Calculated properties

When Cl substituting for O in AgNCO (P21/m) (1 in 8) is calculated with r²SCAN+rVV10, the net spin moment of the cell is 0.958 μB and the largest spin moment on one atom is 0.176 μB.
We ran r²SCAN+D3(BJ)-ATM on the (11-20) surface plane of KPF6 (potassium hexafluorophosphate) (R-3) (slab thickness = 3.7 Å) and found that its ionization potential is 9.45 eV.
When a (001)-oriented wolframite-type nickel molybdate surface (P2/c) (slab thickness = 4.9 Å) is calculated with GGA-PBEsol (remark: not the ground state), the computed band gap is 0.31 eV. Experiment gives bulk NiMoO4 (P2/c) a band gap of 1.7 eV (polycrystal, 295 K, optical reflectance edge).
When a (11-20)-oriented TiLiCsF6 surface (P312) (slab thickness = 10.6 Å) is calculated with N12-SX, the computed band gap is 4.34 eV.
We ran GGA-PBEsol on Zr_Ti in Ni3Ti2Si4 (P21/c) (substituted fraction x = 1/8) and found that its density of states within about 0.4 eV of the Fermi level is 0.463 states/eV per atom.
When Zr2CSi (Pmn21) is calculated with PET-OMat-S (machine-learned potential) (remark: doubtful: it relaxed to a cell whose proportions differ from the given one's by over 8%), the lowest optical phonon at the zone centre (negative if imaginary) is 100.2 cm⁻¹.
When Au_Cu in CuCo2Nb (Fm-3m) (substituted fraction x = 1/8) is calculated with LAK, the density of states within about 0.4 eV of the Fermi level is 0.462 states/eV per atom.
When the (100) surface of CuMoO4-III (P-1) (13.9 Å film) is calculated with r²SCAN (remark: not the ground state), the surface energy is 2.57 J/m².
When a (100)-oriented ordered W0.8Mo0.2 surface (I4/m) (slab thickness = 10.6 Å) is calculated with HSE, the computed band gap is 0.00 eV.
When Cu2Ag2Ba2Se3S (Cm) is calculated with BEEF-vdW, the mean electron effective mass is 0.25 electron masses.
We ran GGA-PBEsol on Nb_Sc^{×} in Nb2ScSi2 (P4/mbm) (30-atom supercell, referenced to the pure elements) and found that its formation energy is 0.24 eV.
When TaSi2 (tantalum disilicide) (P3112) is calculated with OFR2, the density of states within about 0.4 eV of the Fermi level is 0.296 states/eV per atom.
When Sc_Sb (site 1 of 2) in hexagonal GST-147 (substituted fraction x = 1/12) is calculated with sX-LDA, the computed widest gap near the Fermi level is 0.590 eV and the computed gap between filled and empty levels is 0.590 eV. Experimentally, GeSb4Te7 (amorphous) has an optical gap of 0.5 eV (film, optical transmission).
We ran r²SCAN on Se substituting for Sb (8-fold site) in BaSnZnSb2 (Cc) (1 in 12) and found that its density of states within about 0.4 eV of the Fermi level is 0.172 states/eV per atom.
We ran DD-RSH-CAM on Co_Al (4-fold site) in brownmillerite-type dicalcium aluminate (substituted fraction x = 1/8) and found that its computed widest gap near the Fermi level is 6.126 eV, its computed gap between filled and empty levels is 6.126 eV, its net spin moment of the cell is 4 μB and its largest spin moment on one atom is 3.313 μB.
When P_N (site 6 of 6) in Al2GaSc3N6 (P3m1) (substituted fraction x = 1/18) is calculated with HSE, the computed widest gap near the Fermi level is 3.590 eV and the computed gap between filled and empty levels is 3.590 eV.